First-principles data

According to r2SCAN+rVV10, the (1 0 0) facet of TaTe4 (tantalum tetratelluride) (P4/mcc) has a work function of 4.86 eV. At the r²SCAN level, MnCoB (Fmmm) shows an energy of the cheapest swap of two unlike atoms of -0.40 eV. At the DD-RSH-CAM with spin-orbit coupling level, Mg5CdS6 (C2/m) shows a calculated band gap of 3.70 eV. According to r²SCAN, Co2MnGa (P4/mmm) has a shear modulus of 95 GPa and a Young's modulus of 244 GPa. At the DD-RSH-CAM with spin-orbit coupling level, Ga4SiO8 (C2/m) shows a calculated band gap of 6.32 eV. According to r2SCAN+rVV10, PtTe (R-3m) has a shear modulus of 29 GPa and a Young's modulus of 76 GPa. According to r²SCAN, Zr5Si3N (P63/mcm) has a density of 6.04 g/cm³, an energy above competing phases of 0 meV/atom, a cohesive energy of 6.42 eV/atom and a states at Fermi level of 0.36 per eV per atom. According to r2SCAN+rVV10, Ag16Hg8Sn7MoSe32 (Cm) has a density of 6.41 g/cm³, an energy above competing phases of 43 meV/atom and a cohesive energy of 2.96 eV/atom. According to r²SCAN, Ga2SiTe (I-42d) has a net magnetic moment of 0.00 μB/atom. At the a fit to the RPA's screening (on r2SCAN's bands) level, brownmillerite Sr2ScGaO5 shows an inverse range of the screening of 1.39 Å⁻¹. According to r²SCAN, the (1 0 -1) facet of Ba2TiO4 (dibarium titanate) (P21/c) has a surface energy of 0.67 J/m2. According to r²SCAN, SrMg(CO3)2 (R-3) has a bulk modulus of 90 GPa. At the r²SCAN level, HgSnSe (C2/m) shows a net magnetic moment of 0.00 μB/atom. According to r2SCAN, from the elastic constants, CuGeAsSe (Pmn21) has a longitudinal sound speed of a polycrystal of 4.59 km/s, a shear sound speed of a polycrystal of 2.52 km/s and a Debye temperature from the elastic constants of 297 K. According to r2SCANh, Zn2TaN3 (Cmc21) has a calculated least direct gap of 3.49 eV, a calculated band gap with spin-orbit coupling of 3.39 eV, a density of 7.79 g/cm³ and an energy above competing phases of -108 meV/atom. Measurements on Zn2TaN3 (alloy, P63mc) find a band gap of 2.4 eV (film, UV-Vis absorption). At the r²SCAN level, VMoC (P3m1) shows a surface energy of the lowest termination of the easiest face of 3.19 J/m² and a work function of the lowest termination of the easiest face of 3.97 eV. According to HSE06, on the structure from r2SCAN, of the electrons alone, at long wavelengths, Dy3CrO6 (R-3) has a birefringence of 0.034 and a refractive index of 1.966. At the the study of doping limits (r2SCAN+rVV10, against HSE06's band edges) level, chalcopyrite BeGeAs2 shows a n-type doping limit below the conduction-band bottom of 0.13 eV and a p-type doping limit above the valence-band top of -0.47 eV. At the HSEsol level, Cs4Sc4NbP7S28 (P1) shows a net magnetic moment of 0.00 μB/atom. According to r²SCAN, Ba3Ga4O9 (P-1) has a volume of 16.8 Å³/atom. At the r²SCAN level, a neutral Li vacancy in LiAg4Sb (Cmmm) (Li-rich) shows a formation energy of 1.37 eV. At the GGA-PBEsol level, Ti2WPd (Fm-3m) shows a formation energy of -0.30 eV/atom. According to r²SCAN, rock-salt lutetium(III) nitride has a calculated band gap of 0.20 eV. Experimentally, it has a band gap of 1.6 eV (rock-salt). According to r²SCAN, LiSb3O8 (C2/c) has a shear modulus of 81 GPa and a Young's modulus of 204 GPa.